DFT results

formula, symmetry, system, method, remark, result, expt.
TaNb2W4Ti, R-3m, -, GAM, -, volume 16.7 Å3/atom, -
Mn2NiMoO6, "R3, #146", at a pressure of 8 GPa, HSE, doubtful, computed VBM–CBM gap 0.00 eV, -
InBi4Se7, "P-3m1, #164", -, r2SCAN+D3(BJ), -, volume 28.3 Å3/atom, -
RhCu7, "Fm-3m, #225", -2% (001) biaxial strain, r2SCAN+rVV10, -, computed VBM–CBM gap 0.00 eV, -
TiSe2, R-3m, +2.4% biaxial strain in the (0001) plane, r2SCAN+D3(BJ), "doubtful: the average over energy may be far from the value at the Fermi level itself, and can even change the other way", D(E) averaged from about 0.2 eV below to about 0.2 eV above E_F 0.168 states/eV per atom, -
CuAgC4N6, "Amm2, #38", +1% (001) biaxial strain, PET-OMat-S (machine-learned potential), doubtful: it relaxed to a cell whose proportions differ from the given one's by over 8%, E_strained − E_unstrained 0.292 meV/atom; ⟨σ_∥⟩ (tension positive) 0.229 GPa, -
Pt2SnSi, P21/m, -, MACE-MPA-0 (machine-learned potential), without LO-TO splitting, highest Γ-point phonon frequency 303 1/cm, -
Ba2CaRuSe6, I4/m, +1.2% biaxial strain in the (001) plane, r²SCAN, -, magnetization M 0.00 μB per atom, -
W2Co3PtNi2, Pmm2, -, GGA-PBEsol, -, D(E) averaged from about 0.2 eV below to about 0.2 eV above E_F 0.795 states/eV per atom, -
BiCrF6, "R-3, #148", -, PBEsol+SOC, -, largest single-site spin moment (m_max) 2.790 μB; magnitude of the largest atomic orbital magnetic moment 0.063 μB, -
TaTe2 (tantalum(IV) telluride), "R3m, #160", at a pressure of 6 GPa, BEEF-vdW, -, single-crystal elastic constant C13 32.84 GPa; single-crystal elastic constant C33 111.8 GPa; single-crystal elastic constant C44 29.75 GPa; ν_VRH 0.270, -
BaRhO6I, "P312, #149", at a pressure of 15 GPa, DD-r2SCANH, -, computed E_g (direct) 4.914 eV, -
Sr2BiSbO6, "R-3, #148", at a pressure of 4 GPa, HSE, -, volume 14.4 Å3/atom, -
Ga5AlN2As4, Cm, +3% uniaxial strain along [001], r²SCAN, -, computed VBM–CBM gap 0.00 eV, -
Zn2SbFe3O8, "R-3m, #166", -, rev-vdW-DF2, -, magnetization M 0.93 μB per atom, -
Cs2AuBi, "Cmcm, #63", -, HSE, -, enthalpy of formation -0.49 eV/atom, -
YScSe2O6F2, "Pm, #6", -, HSE06+BSE, -, binding energy of the first direct exciton 1.226 eV; lowest bright exciton energy 4.000 eV; 589 nm refractive index with excitonic contributions included 1.913, -
Pd6CuAuIn2, "P-1, #2", -, r²SCAN, -, volume 15.8 Å3/atom, -
Na3AuTe2, "I4132, #214", -, r²SCAN, -, D_calc 4.750 g/cc; mean distance to the closest neighbouring atom 2.892 Å; unit-cell parameter a 11.34 Å; mean bond length between the Na site and its 10 nearest neighbours 3.340 Å, -
TiIrCoCu, "Pmmm, #47", -, LDA, -, magnetization M 0.15 μB per atom, -
WMnFeZn, "F-43m, #216", -, WC, -, D(E) averaged from about 0.2 eV below to about 0.2 eV above E_F 0.878 states/eV per atom; Fermi velocity averaged over the Fermi surface 1.818 10⁵ m/s; electron spin polarization in an energy window around E_F -80.65 %; largest single-site spin moment (m_max) 0.648 μB, -
Pt3Si, "C2/m, #12", -, HSE, -, computed VBM–CBM gap 0.00 eV, -
Ca2AlNbO6, "C2/m, #12", -, r2SCANh, -, computed VBM–CBM gap 4.67 eV, -
BAl4N2P3, "I-4m2, #119", -, MACE-MPA-0 (machine-learned potential), -, G_Hill 55.48 GPa; polycrystalline Young's modulus (Hill) 144.0 GPa; single-crystal elastic constant C11 186.9 GPa; single-crystal elastic constant C12 61.13 GPa; single-crystal elastic constant C13 99.61 GPa; single-crystal elastic constant C33 178.5 GPa, -
NbW2B6, "R-3m, #166", -, PET-OMat-S (machine-learned potential), -, volume 9.0 Å3/atom, -
In2BiTe, "P4/mmm, #123", -, optB86b-vdW, -, volume 30.5 Å3/atom, -
YAuCu4, "F-43m, #216", -, GGA-PBEsol, -, D_calc 10.38 g/cc; mean distance to the closest neighbouring atom 2.612 Å; unit-cell parameter a 7.018 Å; mean bond length between the Y site and its 16 nearest neighbours 2.943 Å, -
PdF3 (palladium(II) hexafluoropalladate(IV)), "R-3c, #167", +1.2% (10-10) biaxial strain, r²SCAN, -, volume 13.2 Å3/atom, unstrained PdF3 (R-3c): volume = 12.78 Å³/atom (diffraction)
Hf2TaMn3, "R-3m, #166", -, vdW-DF-C09, -, magnetization M 0.41 μB per atom, -
MgGeAl2In2S8, "Cm, #8", -, MS-B86bl, doubtful: it includes the strain energy of another functional's geometry, enthalpy of formation -0.71 eV/atom, -
ordered K0.5Na0.5SrCl3, "R3, #146", -0.8% (10-10) biaxial strain, OFR2, -, electron effective mass 0.45 m0, -
Si3C2Ge, C222, -, PET-OMAD-S (machine-learned potential), -, lowest ω_opt(Γ) (< 0 if imaginary) 143.2 1/cm, -